Calculated properties

Task: estimate the r²SCAN result for VAg5 intermetallic [P2/m] (at 3 GPa).
Answer: cell volume per atom 16.7 Å^3/atom

As measured, SnO (P4/nmm) has a refractive index of 2.78 (at 589 nm).
Task: estimate the r²SCAN+rVV10 result for SnO (tin oxide) [Pca21].
Answer: strong-absorption edge at α = 10 × 10⁴ cm⁻¹ 2.909 eV, reflectivity at 589 nm 23.48 %, RI at 589 nm 2.881, extinction coefficient at 589 nm 0.000, RI at 193 nm 1.530 and extinction coefficient at 193 nm 1.248

Q: What does vdW-DF-cx give for Mg2Y3In intermetallic [P-3m1]?
A: The cell volume per atom is 26.3 Å^3/atom.

Task: estimate the r²SCAN result for Sn3SeTe2 [P-3m1].
Answer: cell volume per atom 30.5 Å^3/atom

When BaTiO3 (P4mm) is measured, the formation enthalpy is -1647 kJ/mol (298 K).
Task: estimate the SevenNet-0 (machine-learned potential) result for BaTiO3 (barium titanium oxide) [I4/m].
Answer: enthalpy of formation -3.03 eV/atom

Q: What does HSE06 give for Lu2CoCuO6 (lutetium cobalt copper oxide) [R-3] (remark: doubtful: it includes the strain energy of another functional's geometry)?
A: The enthalpy of formation is -2.21 eV/atom.

Task: estimate the r²SCAN result for Mg3MnO4 (magnesium manganese oxide) [Pmmm].
Answer: v_L (polycrystal) 8.725 km s⁻¹, transverse wave speed c_T in a polycrystalline solid 5.179 km s⁻¹ and elastic Debye temperature θ_D 800.5 K

Q: What does r²SCAN+rVV10 give for MgCdCl2 [C2/m]?
A: The enthalpy of formation is -1.47 eV/atom.

Task: estimate the PBEsol result for ZnAlSbO [P4/nmm].
Answer: enthalpy of formation -0.96 eV/atom

Task: estimate the PBEsol result for TaCd12 intermetallic [Im-3].
Answer: cell volume per atom 21.0 Å^3/atom

Task: estimate the LDA result for MnFe3CoNi [Amm2] (remark: doubtful: it includes the strain energy of another functional's geometry).
Answer: enthalpy of formation 0.12 eV/atom

In experiments on C2H3N (P21/c) at ambient pressure, the volume is 9.72 Å³/atom (293 K, diffraction).
Q: What does PET-OMAD-S+D3(BJ) (machine-learned potential) give for C2H3N [P21/c] (at 1.5 GPa)?
A: The cell volume per atom is 8.4 Å^3/atom.

Task: estimate the PBEsol+DMFT result for Cu2WO5 (copper tungsten oxide) [C2/m].
Answer: long-time d-shell moment in the paramagnet (maximum over sites) 0.882 μ_B and largest equal-time local magnetic moment of any d shell 0.954 μ_B

Task: estimate the MS-PBEl result for Sc4PtInAlGa [R3m].
Answer: DOS near E_F (about ±0.2 eV) 0.505 states/eV per atom

In experiments on Nb2O5 (α), the electron mass is 4 m_e (oxygen-deficient, n-type, Seebeck effect).
Q: What does r²SCAN give for Nb2O5 (niobium oxide) [C2/m] (+3.38% shear strain between [100] and [010])?
A: The m_e* is 0.75 m0.

Q: What does HSE06 give for SnRaLiNaS4 [I-4]?
A: The cell volume per atom is 25.9 Å^3/atom.

Task: estimate the HSE06 result for MgIr2Pb2 [Pmmn].
Answer: computed bandgap energy 0.00 eV

Q: What does r²SCAN+rVV10 give for ludlockite Fe4PbAs10O22 (+0.5% biaxial strain in the (001) plane) (remark: not the ground state; without LO-TO splitting)?
A: The highest optical phonon frequency at Γ is 804 cm-1.

Task: estimate the r²SCAN result for ordered Cs0.25K0.25Na0.5MgAs [I4mm] (remark: doubtful).
Answer: directionally averaged hole effective mass (harmonic mean) 0.665 m0

Task: estimate the PBEsol result for ZrSi5N8 [I-4].
Answer: computed minimum direct band gap 3.323 eV

Q: What does PET-OMat-S (machine-learned potential) give for Be4ZnSeTe4 [Imm2]?
A: The cell volume per atom is 22.9 Å^3/atom.

Q: What does r²SCAN give for FeZnRbCsH6 [P3m1]?
A: The Voigt–Reuss–Hill shear modulus is 16.69 GPa, the modulus of elasticity (Hill average) is 41.99 GPa, the c11 is 42.14 GPa, the c12 is 18.50 GPa and the c13 is 1.68 GPa.

Task: estimate the PET-OMat-S (machine-learned potential) result for La2Co17 intermetallic [R-3m].
Answer: c44 55.39 GPa, Hill-averaged Poisson ratio 0.301, v_L (polycrystal) 4.845 km s⁻¹, transverse wave speed c_T in a polycrystalline solid 2.585 km s⁻¹ and elastic Debye temperature θ_D 364.0 K

Task: estimate the EAM (force field) result for Ni3Au4 intermetallic [I4/mmm].
Answer: wavenumber of the lowest-lying optical phonon at the Brillouin zone centre (negative if imaginary) 49.60 cm-1